First-principles data

PbBrF (P4/nmm)
functional: PBE0
calculated E_gap: 4.25 eV

PtBr2 (No. 166)
functional: HSE06+D3
calculated E_gap: 2.63 eV

AuLiGeO4 (No. 74)
functional: DFT-HSE06
calculated E_gap: 2.72 eV

HgLiCsSe2 (No. 119)
functional: DFT-HSE06
calculated E_gap: 1.77 eV

ilmenite-type MnNiO3 (No. 148)
functional: DFT-PBE
calculated E_gap: 0.86 eV
experiment: MnNiO3 (rhombohedral, R-3): band gap 2.2 eV (nanostructure, UV-visible absorption)

MoKCl4 (No. 2)
functional: r2SCAN+rVV10
calculated E_gap: 2.33 eV

Cu4La2Ca2O9 (No. 12)
functional: DFT-HSE06
calculated E_gap: 2.28 eV

Ti7C4O6 (No. 166)
functional: DFT-HSE06
calculated E_gap: 0.00 eV

C3H3S2I (No. 63)
functional: r2SCAN+D4
calculated E_gap: 1.35 eV

ScBi2S4Br (No. 12)
functional: an optimally tuned hybrid with spin-orbit coupling
calculated E_gap: 2.16 eV

nitronium nitrate (N2O5) (No. 194)
functional: DFT-HSE06
calculated E_gap: 3.17 eV

PdO2 (No. 186), start: r²SCAN
functional: GW (G₀W₀@r2SCAN)
calculated E_gap: 2.08 eV